| Crystal | Symmetry | System | expt. | Method | V/N [Å³/atom] |
|---|---|---|---|---|---|
| nickel titanium chloride (NiTiCl6) | R-3 | - | - | r²SCAN+U | 21.5 |
| nickel cobalt iron oxide (NiCoFeO4) | Imma | - | - | r²SCAN+U | 10.2 |
| La3Te2I5 | P21/m | - | - | DFT (r2SCAN) | 41.9 |
| BaC2O4 | I4/mcm | - | - | PBE0 | 14.1 |
| CrIBr2 | P1 | - | - | r²SCAN+rVV10 | 29.4 |
| Cr-Ni-Rh compound CrNiRh | Amm2 | - | - | DFT (r2SCAN) | 12.4 |
| LuB3O6 | P63 | - | - | DFT-PBE | 9.1 |
| thorium ruthenium phosphide (ThRu4P12) | Im-3 | - | - | DFT (r2SCAN) | 15.5 |
| YbBrCl | Pnma | - | - | r²SCAN+rVV10 | 23.7 |
| cobalt vanadium oxide (Co3V2O8) | R-3m | - | Co3V2O8 (Cmce): volume = 11.07 Å³/atom (diffraction) | PBE+U | 11.4 |
| iron tin fluoride (FeSnF5) | I4 | - | - | r²SCAN+U | 15.6 |
| Hf2Nb7B2C9 | Cmmm | non-spin-polarized | - | DFT (r2SCAN) | 11.0 |
| La4Sn9Ge | Amm2 | - | - | DFT (r2SCAN) | 28.0 |
| sodium zinc arsenide (NaZn4As3) | Amm2 | - | NaZn4As3 (R-3m): volume = 20.61 Å³/atom (200 K, diffraction) | r²SCAN+rVV10 | 20.5 |
| CuCo(CN)2 | Cc | - | - | DFT (r2SCAN) | 14.5 |
| thallium palladium fluoride (Tl2PdF4) | C2/m | - | - | DFT (r2SCAN) | 19.1 |